Computed values

Hf$_3$CN$_2$ (Immm); OFR2; calculated band-gap energy: 0.0 eV
Pt$_2$NiGa (P4/mmm), +4.5% shear, axes [001] and [100]; DFT-HSE06; calculated band-gap energy: 0.0 eV
InB4NAs4 (R3m); r2SCANh; calculated band-gap energy: 1.0 eV
In$_2$PAs (Pmc2$_1$); B3PW91; calculated band-gap energy: 1.2 eV
delafossite copper indium oxide, [11$\bar{2}$0] axis strained by +1.5%, remaining dimensions unchanged; DFT-PBEsol; calculated band-gap energy: 0.3 eV
delafossite silver indium oxide, under biaxial strain of +0.8% in the (11$\bar{2}$0) plane; M08-SO (remark: doubtful: the step to a band edge, which was taken from another method's bands, may not hold here); calculated band-gap energy: 4.4 eV; vs experiment: AgInO2 (R-3m): optical gap = 2.1 eV (from a Tauc plot, at an unstated temperature, by diffuse reflectance, on a powder)
Rb$_2$AuAgTe$_2$ (C2/m); PBE0; calculated band-gap energy: 2.8 eV
lithium zinc phosphate (I$\bar{4}$), +0.5% [100] uniaxial strain; MGGAC; calculated band-gap energy: 5.3 eV
MgSe$_2$ (R$\bar{3}$m), +3.6% (0001) biaxial strain, out-of-plane dimension fixed; DFT-r2SCAN; calculated band-gap energy: 0.4 eV
BaBiO$_2$Br (I4mm); DFT-HSE06; calculated band-gap energy: 2.9 eV
rhombohedral La$_2$MnNiO$_6$ (R$\bar{3}$); DFT-HSE06; calculated band-gap energy: 2.9 eV; vs experiment: La2MnNiO6 (P21/c): band gap = 1.4 eV
Mn$_2$CoIn (P4mm); DFT-HSE06 (remark: doubtful: it relaxed to a cell whose proportions differ from the given one's by over 8%); calculated band-gap energy: 0.0 eV
Ga$_3$AlPAs$_3$ (Pmm2); DFT-HSE06; calculated band-gap energy: 1.9 eV
Pb$_5$S$_2$Se$_3$ (Immm); DFT-PBEsol; calculated band-gap energy: 0.2 eV
RbNaO (F-43m); DFT-HSE06; calculated band-gap energy: 2.6 eV
tungstenite (tungsten disulphide) (P6$_3$/mmc), +6.75% shear, axes [0001] and [1$\bar{1}$00]; HSE06+D3; calculated band-gap energy: 1.6 eV; vs experiment: unstrained WS2 (2H, P63/mmc): band gap = 1.35 eV